Calculated properties

Hg3Cd5P16 (space group P1) was studied in r2SCAN+rVV10, where its incompressibility equals 63 GPa.
Within HSE06 hybrid DFT, hexagonal BeWO4 (beryllium tungstate) (space group #186) is found to have a heat of formation of -2.38 eV atom⁻¹.
Within r2SCAN meta-GGA, trigonal Zr4NbHgCdTlB8 (space group #156) is found to have a density of 8.30 g/cm3, a cohesive energy of 5.91 eV atom⁻¹ and a N(E_F) of 0.248 per eV per atom.
2H-WSeS (space group P63mc) was studied in HSE06 hybrid DFT, where its calculated min. direct gap equals 2.11 eV. Experiment gives WSeS (alloy, P63/mmc) an optical gap of 1.77 eV (1 layer, micro-photoluminescence peak).